Computed values

monoclinic LiVO2F in Cc by r2SCAN+rVV10 => volume 9.5 Å³ per atom
trigonal Co3Ru2Br12 in P31m by r2SCAN+U => volume 27.6 Å³ per atom
monoclinic VReB2 in P21/c by DFT (PBE) => volume 9.6 Å³ per atom
tetragonal Be2SeS in P-4m2 by r2SCAN meta-GGA => volume 15.8 Å³ per atom
SrSiF6 in R-3m by r2SCAN+rVV10 => volume 11.4 Å³ per atom
cobalt pentlandite (Co9S8) by r2SCAN meta-GGA => volume 13.5 Å³ per atom [expt.: volume 14.39 Å³/atom (diffraction)]
hexagonal TiMn6Ge6 in P6/mmm by r2SCAN meta-GGA => volume 13.9 Å³ per atom
RbHgInF6 in Pmmm by r2SCAN+rVV10 => volume 19.4 Å³ per atom
cubic Ba2ScPuO6 in Fm-3m by r2SCAN meta-GGA => volume 15.2 Å³ per atom
orthorhombic sodium antimony disulfide in Pnma by DFT (PBE) => volume 25.8 Å³ per atom [expt.: NaSbS2 (P-1): volume 23.95 Å³/atom (diffraction)]
RbNa3SiO4 in C2/c by r2SCAN meta-GGA => volume 13.9 Å³ per atom
La(CN2)F in Cmcm by r2SCAN meta-GGA => volume 13.3 Å³ per atom
AuGaP2S6 in R3 by r2SCAN meta-GGA => volume 21.9 Å³ per atom
orthorhombic SrBe2F6 in Fmm2 by r2SCAN meta-GGA => volume 11.6 Å³ per atom
Co2F5 in C2 by r2SCAN+U => volume 12.2 Å³ per atom
orthorhombic TiVN in Pnma by r2SCAN meta-GGA => volume 11.2 Å³ per atom